First-principles data

According to DFT (PBEsol), the Pt2W (001) surface (Cmcm) (thickness t = 4.5 Å) has a calculated band-gap energy of 0.00 eV.
At the HISS level, the Ag3Au8 (100) surface (C2/m) (thickness t = 4.4 Å) shows a calculated band-gap energy of 0.00 eV.
According to DFT (PBEsol), GaNa4I5 (C2/m) has a calculated band-gap energy of 2.87 eV.
According to HSE06 hybrid DFT, VTi2Ge2 (P4/mbm) has a calculated band-gap energy of 0.00 eV.
At the HSE06 hybrid DFT level, the (11-20) surface of B2PSb (R3m) (10.4 Å film) shows a calculated band-gap energy of 0.66 eV.
At the revTPSS level, MgPb2N6Ge6O6 (R-3) shows a calculated band-gap energy of 2.97 eV.
At the DFT (PBEsol) level, Au2NiCd3 (P4/mmm) shows a calculated band-gap energy of 0.00 eV.
At the vdW-DF-cx level, PtY5Te4 (I4/mmm) shows a calculated band-gap energy of 0.00 eV.
At the PBEsol+DMFT level, Pd3NiBa2P8 (P-4m2) shows a calculated band-gap energy of 0.00 eV.
According to WC, the (001) surface of VOF (vanadium(III) oxyfluoride) (P41212) (thickness t = 6.1 Å) has a calculated band-gap energy of 0.00 eV.
At the HISS level, Zn2Cd4S5Se (P1) shows a calculated band-gap energy of 2.74 eV.
At the HSE06 hybrid DFT level, GaCd2AgO4 (I-42m) (remark: doubtful) shows a calculated band-gap energy of 1.09 eV.
Measurements on CrI3 (R-3) find an optical gap of 1.51 eV (film, 2 layers, 10 K, transmission absorption spectroscopy). At the MVS level, CrI3 (R-3) shows a calculated band-gap energy of 1.04 eV.
At the HSE06 hybrid DFT level, the AgRaPoF (100) surface (P4/nmm) (thickness t = 7.0 Å) shows a calculated band-gap energy of 1.21 eV.
At the rVV10 level, rhombohedral trinickel diselenide shows a calculated band-gap energy of 0.00 eV.
At the HISS level, a film with its surfaces parallel to the (110) planes of Al3AgY4 (roughly 10 Å in thickness, outermost Al sites occupied by Ga) shows a calculated band-gap energy of 0.00 eV.
According to OFR2, SnZrO4 (C2/c) has a calculated band-gap energy of 3.56 eV.
At the r2SCAN+SOC level, CaCs2F4 (I4/mmm) shows a calculated band-gap energy of 7.03 eV.
At the r2SCAN meta-GGA level, the CuRbTe3 (001) surface (C2/c) (thickness t = 3.8 Å) shows a calculated band-gap energy of 1.04 eV.
At the optB88-vdW level, Lu2Te3 (lutetium(III) telluride) (R-3) shows a calculated band-gap energy of 0.98 eV.
According to DFT (PBEsol), the Ni6RhW (100) surface (I4/mmm) (thickness t = 5.5 Å) has a calculated band-gap energy of 0.00 eV.
According to PBEsol+DMFT, Cu2SiGeO6 (Pmm2) has a calculated band-gap energy of 3.63 eV.
According to HSE06 hybrid DFT, the Pd8Pt2Rh (110) surface (C2/m) (thickness t = 11.2 Å) has a calculated band-gap energy of 0.00 eV.
At the DFT-LDA level, Ba2CN2Br2 (C2/m) shows a calculated band-gap energy of 3.55 eV.